DFT results

crystal & space group & system & expt. & method & remark & result \\
\hline
zinc mercury telluride (Zn₂HgTe₃) & P1 & uniaxial strain ∥ [001]: -2.4% & - & DFT (r2SCAN) & - & lattice parameter a 4.388 Å; lattice constant b 7.784 Å; length of lattice vector c 10.53 Å; density 7.152 g/cm³; mean distance to the closest neighbouring atom 2.666 Å; shortest Hg–neighbor distance in the first coordination shell 2.733 Å \\
C2HCl5 & Pnma & +1.6% uniaxial strain along [001] & - & r2SCAN+D3(BJ) & - & lattice parameter a 10.32 Å; lattice constant b 10.51 Å; length of lattice vector c 6.287 Å; density 1.971 g/cm³; mean distance to the closest neighbouring atom 1.573 Å; shortest Cl–neighbor distance in the first coordination shell 1.767 Å \\
Hg₂Be₃Se₃Te₂ & Cm & uniaxial strain ∥ [010]: -1% & - & hybrid DFT (HSE06) & - & lattice parameter a 13.40 Å; lattice constant b 3.956 Å; length of lattice vector c 9.994 Å; density 6.540 g/cm³; mean distance to the closest neighbouring atom 2.367 Å; shortest Be–neighbor distance in the first coordination shell 2.210 Å \\
TiPt₂Se₃Te₃ & P31m & - & - & r2SCAN+D3(BJ) & - & lattice parameter a 6.545 Å; length of lattice vector c 6.011 Å; density 7.878 g/cm³; mean distance to the closest neighbouring atom 2.564 Å \\
Sb2As2Te3 & Pm & at 1.5 GPa & - & r2SCAN+D3(BJ) & - & lattice parameter a 7.124 Å; lattice constant b 4.118 Å; length of lattice vector c 13.46 Å; density 6.634 g/cm³; mean distance to the closest neighbouring atom 2.838 Å; shortest As–neighbor distance in the first coordination shell 2.731 Å \\
tantalum selenide (Ta₂Se₃) & P2₁/m & uniaxial strain ∥ [100]: +0.5% & Ta2Se3 (P21/m): a = 6.495, b = 3.408, c = 9.206 Å (cell quoted from ICSD 42982, on the paper's own axes); unstrained Ta2Se3 (Mo2S3 type, P21/m): density 10.04 g/cm³ (X-ray density, X-ray diffraction) & DFT (r2SCAN) & - & lattice parameter a 6.644 Å; lattice constant b 3.423 Å; length of lattice vector c 9.269 Å; density 9.749 g/cm³; mean distance to the closest neighbouring atom 2.575 Å; shortest Se–neighbor distance in the first coordination shell 2.515 Å \\
intermetallic Ag₉Li & Pmmm & - & - & DFT (r2SCAN) & doubtful: the k-mesh, or the interpolation on it, may be too coarse & lattice parameter a 2.923 Å; lattice constant b 4.000 Å; length of lattice vector c 14.59 Å \\
GeHfO3 & R3m & - & - & hybrid DFT (HSE06) & - & lattice parameter a 5.753 Å; length of lattice vector c 7.286 Å; density 7.136 g/cm³; mean distance to the closest neighbouring atom 1.978 Å \\
La₂STeH₂ & P3̄m1 & uniaxial strain ∥ [11̄00]: +3% & - & hybrid DFT (HSE06) & - & lattice parameter a 4.220 Å; length of lattice vector c 8.112 Å; density 5.939 g/cm³; mean distance to the closest neighbouring atom 2.640 Å; shortest S–neighbor distance in the first coordination shell 3.012 Å; maximum first-shell bond length around sulfur 3.080 Å \\
C₂₈H₂₄N₂O₄S₄ & P1̄ & under an applied pressure of 1 GPa & - & r2SCAN+D3(BJ) & - & lattice parameter a 4.602 Å; lattice constant b 10.78 Å; length of lattice vector c 12.42 Å; density 1.645 g/cm³; mean distance to the closest neighbouring atom 1.202 Å; shortest C–neighbor distance in the first coordination shell 1.079 Å \\
intermetallic ErZrBi & P4/nmm & under an applied pressure of 1.5 GPa & - & DFT (PBEsol) & - & lattice parameter a 4.372 Å; length of lattice vector c 8.103 Å; density 10.03 g/cm³; mean distance to the closest neighbouring atom 3.107 Å; shortest Er–neighbor distance in the first coordination shell 3.135 Å; maximum first-shell bond length around erbium 3.485 Å \\
cadmium mercury telluride (CdHg₃Te₄) & Pmn2₁ & - & - & DFT (r2SCAN) & - & lattice parameter a 9.287 Å; lattice constant b 8.033 Å; length of lattice vector c 7.625 Å; density 7.149 g/cm³; mean distance to the closest neighbouring atom 2.844 Å; shortest Te–neighbor distance in the first coordination shell 2.842 Å \\